Simulation summary

KLuFe6O8 (space group R-3) / PBE+U / heat of formation -1.8 eV atom⁻¹
defect chalcopyrite Ga2HgSe4 / HSE06@PBE / calculated E_g (direct) 1.769 eV; vs observed: smallest direct gap 1.95 eV (thiogallate, 300 K, optical)
rhombohedral CaCdLi4Sn2 (space group R-3m), using the Li4CaCdGe2 cell parameters / PBE+rVV10L / DOS within ~0.2 eV of E_F 0.210 states/eV per atom
monoclinic GeO8Si3 (space group C2/m), ε_biax = +1% in the (001) plane, all other strains zero / rigid-ion Morse (force field) / elastic strain energy 3.929 meV atom⁻¹ / ⟨σ_∥⟩ (tension positive) 7.176 GPa
cubic Na3PSe4 (space group I-43m) / r2SCAN / modulus of rigidity (Hill average) 6.38 GPa / VRH-averaged elastic modulus E 17.54 GPa / elastic stiffness coefficient c11 40.92 GPa / elastic stiffness coefficient c12 14.53 GPa / elastic stiffness coefficient c44 3.74 GPa
trigonal Hf2NbO6 (space group P-3m1), -0.75% axial strain in the [1-100] direction / PBEsol / atomic volume 10 A^3/atom
δ-TiH2 (space group Fm-3m), -1.2% uniaxial strain along [111] / SCAN / DOS within ~0.2 eV of E_F 0.511 states/eV per atom / average electron speed at the Fermi level 2.079 10⁵ m/s / elastic strain energy -0.755 meV atom⁻¹ / uniaxial stress (tension positive) 1.332 GPa
tetragonal AgIn2KS4 (space group I-4) / PBE / electron effective mass 0.18 mₑ
cubic perovskite CuF3Rb, using the RbFeF3 cell parameters / SCAN / DOS within ~0.4 eV of E_F 0.374 states/eV per atom
hexagonal AlN (space group P6_3/mmc) / GW (G₀W₀@PBE) / calculated bandgap energy 6.2 eV; vs observed: AlN (P63mc): band gap 6.28 eV
rhombohedral La2O6PbTi (space group R-3) / SevenNet-0 (machine-learned potential) / elastic stiffness coefficient c44 26.82 GPa / Hill-averaged Poisson ratio 0.335 / longitudinal sound speed in the polycrystalline material 4.632 km s⁻¹ / S-wave velocity of the polycrystalline material 2.309 km s⁻¹ / Debye characteristic temperature from elastic data 310.1 K
Au3CuSn4 (space group C2/m), -2% biaxial strain in the (001) plane / PBE / lattice parameter along the a axis 13.04 Å / lattice parameter b 4.298 Å / cell length c 7.648 Å / volumetric mass density 10.49 g/cm³ / mean nearest-neighbour distance 2.733 Å / minimum distance from Cu to its nearest neighbors 2.619 Å
In2AlSb3 (space group Cm), Cm order with 39% unlike pairs / PBEsol / E_rel (reference: Cm ordering, 44% unlike pairs) -2.448 meV atom⁻¹
monoclinic Fe7Ni (space group C2/m) / PET-OMat-S (machine-learned potential) / min. optical phonon freq. at Γ (imag. as negative) 115.9 cm-1
trigonal S2SeY2 (space group P-3m1) / LDA / electron effective mass 0.89 mₑ
CuSnO2 (space group Pm) / rev-vdW-DF2 / mean Cu-site bond distance (CN = 4) 2.069 Å
cubic InO3W (space group Pm-3m), uniaxially strained by +1.5% along [001], zero transverse strain / PBEsol / min. optical phonon freq. at Γ (imag. as negative) 93.74 cm-1
tetragonal Al4CuIr (space group P4/mmm) / MACE-MPA-0 (machine-learned potential) / elastic stiffness coefficient c44 50.65 GPa
orthorhombic Fe3Ge6Mo3Zr (space group Cmm2) / PET-OMat-S (machine-learned potential) (remark: not the ground state; without LO-TO splitting) / maximum zone-center phonon frequency (no LO-TO splitting) 314 cm-1
monoclinic Ge2HfSi2Ti3 (space group Pm) / PBE / lattice parameter along the a axis 5.146 Å / lattice parameter b 3.735 Å / cell length c 6.728 Å / volumetric mass density 6.722 g/cm³ / mean nearest-neighbour distance 2.562 Å / lattice parameter β (conventional cell) 90.35 deg
monoclinic O9Pb3Ti2Zr (space group Pm), +0.8% (010) biaxial strain / SevenNet-l3i5+D3(BJ) (machine-learned potential) / atomic volume 14 A^3/atom
Ge4STe3 (space group Pm), +4.5% biaxial strain in the (010) plane, other dimensions held / rev-vdW-DF2 (remark: doubtful) / elastic strain energy 19.43 meV atom⁻¹
hexagonal RuSe2 (space group P6_3/mmc) / PET-OMAD-S (machine-learned potential) (remark: doubtful: it includes the strain energy of another functional's geometry) / energy difference ΔE vs. the pyrite-type (Pa-3) polymorph 336.6 meV atom⁻¹
monoclinic GeSbSn2 (space group Cm) / MS2 (remark: doubtful: it includes the strain energy of another functional's geometry) / heat of formation 0.1 eV atom⁻¹
GeS2-II / vdW-DF-cx / atomic volume 23 A^3/atom; vs observed: volume 22.88 Å³/atom (diffraction)
trigonal Hg8S7Se (space group P3m1) / PBEsol (remark: doubtful) / heat of formation -0.2 eV atom⁻¹
trigonal C4Ge2Si5Sn (space group P3m1) / PBEsol / lattice parameter along the a axis 3.348 Å / cell length c 17.60 Å / volumetric mass density 4.399 g/cm³ / mean nearest-neighbour distance 2.030 Å
rhombohedral Al2CdO6Zn2 (space group R3m) / HSE06 / calculated E_g (direct) 2.190 eV
orthorhombic MoS8W3 (space group Imm2) / rev-vdW-DF2 / heat of formation -1.0 eV atom⁻¹
hexagonal MoTe4W (space group P-6m2), +3% (0001) biaxial strain / rev-vdW-DF2 / atomic volume 27 A^3/atom
orthorhombic Mo3Te8W (space group Pmm2) / r2SCAN+rVV10 / calculated E_g (direct) 0.911 eV
alpha-AlF3 / PBE (remark: without LO-TO splitting) / maximum zone-center phonon frequency (no LO-TO splitting) 686 cm-1